First-principles data

Calculations on cubic perovskite KZnF3 with vdW-DF3-opt2 yield a bulk modulus of 79 GPa. Experiment gives KZnF3 (Pm-3m) a bulk modulus of 79.97 GPa (cubic perovskite, 295 K, adiabatic, from single-crystal elastic constants, ultrasonic pulse).
Calculations on Sr2Si5N8 (space group #31) with BEEF-vdW yield a lattice constant a of 5.747 Å, a lattice constant b of 6.864 Å and a lattice constant c of 9.398 Å.
With PBEsol, at 300 K with vibrations, on the crystal relaxed again in that, we obtain for Y3Ga5O12 (space group Ia-3d) a volume of 11.7 Å³ per atom. Experimentally, it has a volume of 11.55 Å³/atom (diffraction).
With optB88-vdW, we obtain for EuCdGeSe4 (space group #40) an energy of formation of -0.89 eV per atom.
Calculations on CeRhAs (space group #62) with r²SCAN yield an isotropic shear modulus of 34.0 GPa, an isotropic Young's modulus of 92.6 GPa, an isotropic Poisson's ratio of 0.360, an elastic constant C11 of 127 GPa, an elastic constant C12 of 55.6 GPa and an elastic constant C13 of 87.9 GPa.
Calculations on Ba4B11O20F (space group #36) with r²SCAN+rVV10 yield a lattice constant a of 18.760 Å, a lattice constant b of 10.650 Å and a lattice constant c of 8.590 Å. As measured, it has a = 18.811, b = 10.715, c = 8.603 Å (296 K, diffraction, on the paper's own axes).
With revPBE, we obtain for RbAuCl4 (space group #15) a volume of 38.1 Å³ per atom. In the lab, it shows a volume of 29.33 Å³/atom (diffraction).
With revPBE, we obtain for Si (remark: of the electrons alone, at long wavelengths) a refractive index of 3.58 and a birefringence of 0.000. Measurements on it find a refractive index of 3.5 (mid-infrared).